[DFT-r2SCAN] FeZn [I4/mmm]: magnetic polarization J = 1.15 T, DOS spin polarization at EF = -2 %
[DFT-r2SCAN] Mo2Co3Si [P63/mmc]: magnetic polarization J = 0.11 T, DOS spin polarization at EF = -19 %
[r2SCAN+rVV10] Y2As [Cmcm]: magnetic polarization J = 0.10 T, DOS spin polarization at EF = 22 %
[DFT-r2SCAN] CoRuP [P4/nmm]: magnetic polarization J = 0.61 T, DOS spin polarization at EF = -42 %
[r2SCAN+U+rVV10] Cs3RbMn2Cl9 [P-3m1]: magnetic polarization J = 0.23 T, DOS spin polarization at EF = 100 %
[DFT-r2SCAN] Ca2YPtO6 [P21/c]: magnetic polarization J = 0.091 T, DOS spin polarization at EF = -98 %
[DFT-r2SCAN] Rh2FeGe [I4/mmm]: magnetic polarization J = 0.89 T, DOS spin polarization at EF = -5 %; vs expt.: Rh2FeGe (L21 type, tetragonally distorted, I4/mmm): saturation moment per atom = 0.547 μB (77 K, in 3 kOe field, may be unsaturated)
[DFT-r2SCAN] Fe4CuZn4 [I4/mmm]: magnetic polarization J = 1.07 T, DOS spin polarization at EF = -28 %
[DFT-r2SCAN] Ba12Pd6Bi [Im-3]: magnetic polarization J = 0.015 T, DOS spin polarization at EF = 3 %
[DFT-r2SCAN] Sr3In [Immm]: magnetic polarization J = 0.087 T, DOS spin polarization at EF = 23 %
[DFT-r2SCAN] Na2AmO3 [C2/c]: magnetic polarization J = 0.70 T
[DFT-r2SCAN] Ti5NiGa4 [P4/mmm]: magnetic polarization J = 0.11 T, DOS spin polarization at EF = 12 %
[DFT-r2SCAN] Ra2SrPaO6 [C2/m]: magnetic polarization J = 0.063 T, DOS spin polarization at EF = -100 %
[r2SCAN+U] Rb2CaFeF6 [I4/mmm]: magnetic polarization J = 0.29 T
[DFT-r2SCAN] ZrCo4Zn8 [I4/mmm]: magnetic polarization J = 0.41 T, DOS spin polarization at EF = -3 %
[DFT-r2SCAN] Sr2ZnRhO5 [Cmc21]: magnetic polarization J = 0.099 T
[DFT-r2SCAN] Mn2Ga5 [P4/mbm]: magnetic polarization J = 0.58 T, DOS spin polarization at EF = 27 %; vs expt.: saturation moment per atom = 0.3871 μB (magnetisation measurement)
[DFT-r2SCAN] NiPd4Au3 [I4/mmm]: magnetic polarization J = 0.16 T, DOS spin polarization at EF = -27 %
[r2SCAN+U] CaScCr2O8 [I-4m2]: magnetic polarization J = 0.078 T, DOS spin polarization at EF = 100 %
[r2SCAN+rVV10] Cs2PaI8 [C2/m]: magnetic polarization J = 0.002 T, DOS spin polarization at EF = 69 %
[r2SCAN+U] BaCr2PaO8 [P-1]: magnetic polarization J = 0.17 T
[r2SCAN+U] K3SrNp2O9 [P3m1]: magnetic polarization J = 0.047 T
[DFT-r2SCAN] EuMg2FeH8 [P-3m1]: magnetic polarization J = 0.74 T, DOS spin polarization at EF = 99 %
[DFT-r2SCAN] ZrCo5Zn7 [Imm2]: magnetic polarization J = 0.53 T, DOS spin polarization at EF = -20 %